Computed values

SnSiO4 in Cmmm, neutral Sn-on-Si antisite, under +1% of biaxial strain in the (001) plane ({001} on the underlying tetragonal axes), 24-atom cell, from the pure elements; PBEsol (remark: doubtful); ΔEf 2.92 eV
hexagonal titanium dioxide (TiO2) in #180, Yb_Ti center, site fraction 1/9; PBEsol; theoretical widest DOS gap near the Fermi level EF 3.234 eV; theoretical electronic gap between occupied and empty levels 0.000 eV [observed: undoped TiO2 (phase not stated): band gap 3.1 eV (298 K)]
rhombohedral indium monotelluride (InTe) in #160, nanosheet, number of layers: 2; HSE06 (remark: doubtful); electron affinity (EA) 3.77 eV
rhombohedral InSbTe3 in #160, neutral Sb_i center, simulation box of 35 atoms; r2SCAN+D3(BJ); density of states N(E) averaged over approximately EF ± 0.4 eV 0.299 states/eV per atom
monoclinic WGeSi (100) surface in #12, 12.4 Å thick film; PBEsol; density of states N(E) averaged over approximately EF ± 0.2 eV 0.458 states/eV per atom
trigonal Ti2HfCN2 in #156; PBEsol; density of states N(E) averaged over approximately EF ± 0.4 eV 0.350 states/eV per atom
trigonal ordered AlSe0.75S0.25 in #156, biaxially strained by +3% in the (0001) plane; PBE+D3(BJ); unit-cell parameter a 3.794 Å; length of lattice vector c 15.86 Å
W2S3Te in P3m1, neutral S vacancy (site 2 of 3), 24-atom cell; PBE+D3(BJ); average outward movement of the atoms coordinating the defect site -0.072 Å; maximum displacement of a host atom from its unrelaxed position 0.088 Å
Ba3In2O6 in I4/mmm, (101) surface, 12.4 Å film; PBEsol; ionisation energy 4.51 eV
B3 zinc oxide (110) surface, 8.2 Å thick film; PBE; theoretical minimum direct band gap 1.244 eV [observed: bulk ZnO (zinc blende, F-43m): band gap 3.27 eV]
monoclinic Al5GaSb6 (010) surface in #8, 19.8 Å thick film; r2SCAN; electron affinity (EA) 4.06 eV
rhombohedral ScSbSe2Te in #160, nanosheet, 1L; PBE+D3(BJ); ΔHf -0.78 eV per atom
WMoO6 in Amm2, sheet, 1 layer; MS2 (remark: doubtful); ionisation energy 8.81 eV
trigonal Hf2SSeTe2 in #156, Nb_Hf center (site 2 of 4), site fraction 1/12; PBE+D3(BJ); density of states N(E) averaged over approximately EF ± 0.4 eV 0.280 states/eV per atom
tetragonal tantalum hemicarbide (Ta2C) in #140; PBEsol; density of states N(E) averaged over approximately EF ± 0.4 eV 0.451 states/eV per atom
In3P2Sb in P3m1, (11-20) surface, 4.3 Å film; HSE06; theoretical bandgap 2.22 eV
HfSnO4 in Cmmm, neutral O vacancy (next to 1 Hf and 2 Sn), 24-atom cell, from the pure elements; PBEsol; ΔEf 4.32 eV
orthorhombic NbTi3O8 in #65; PBEsol; unit-cell parameter a 6.554 Å; lattice constant b 6.606 Å; length of lattice vector c 5.927 Å
tetragonal Ba2SrZr3O9 in #123; PBE; unit-cell parameter a 4.209 Å; length of lattice vector c 12.62 Å
zinc-blende BP in F-43m, (110) surface, 8.0 Å film; PBEsol; specific surface energy 2.20 J m-2
TiNiCu in I4mm; EAM (force field) (remark: doubtful: it relaxed to a cell whose proportions differ from the given one's by over 8%); volume per atom 13.5 Å3/atom
TiIrO4 in Cmmm; revPBE; density of states N(E) averaged over approximately EF ± 0.4 eV 0.373 states/eV per atom
Pb2SSe in P4/nmm, (100) surface, 8.6 Å film; LDA (remark: doubtful: it includes the strain energy of another functional's geometry); specific surface energy 0.40 J m-2
cubic zinc telluride (ZnTe) in #216; SevenNet-0 (machine-learned potential); volume per atom 29.6 Å3/atom [observed: volume 28.22 Å³/atom (diffraction)]
TaSiC2 in R3m, (11-20) surface, 8.0 Å film; PBE; specific surface energy 1.82 J m-2
orthorhombic ordered Hf0.25Zr0.75N in #44, neutral V_Hf center, simulation box of 32 atoms; r2SCAN+SOC; density of states N(E) averaged over approximately EF ± 0.4 eV 0.263 states/eV per atom
EuGe2-type calcium disilicide (11-20) surface, 9.7 Å thick film; PBE; theoretical bandgap 0.00 eV [observed: bulk CaSi2 (6-layer polytype, R-3m): band gap 0 eV (metallic, no gap)]
tetragonal ordered AlP0.75As0.25 in #115, neutral V_P center (site 2 of 2), +1.5% biaxial (001) strain, 32-atom supercell, elemental reference states; PBE (remark: doubtful); ΔEf 4.18 eV
Cd3SSe2 in R3, P substituting for S (site 2 of 2), 1 in 4; r2SCAN; unit-cell parameter a 7.387 Å; length of lattice vector c 21.12 Å; ⟨dNN⟩ (dopant site, 4-fold coordination) 2.513 Å; ΔV/V (per-atom volumes) -0.024 %
monoclinic SnSSe in #8, As_Se center (site 3 of 3), 25% As substitution; revPBE+D3(BJ); theoretical electronic gap between occupied and empty levels 0.000 eV
InGaSbAs in R3m, (11-20) surface, 6.5 Å film; PBE; theoretical bandgap 0.24 eV
Cu4TiS4 in I-42m; PBEsol; unit-cell parameter a 5.370 Å; length of lattice vector c 10.49 Å; density 4.722 g/cm³; average nearest-neighbor distance ⟨dNN⟩ 2.292 Å; minimum nearest-neighbour distance 2.286 Å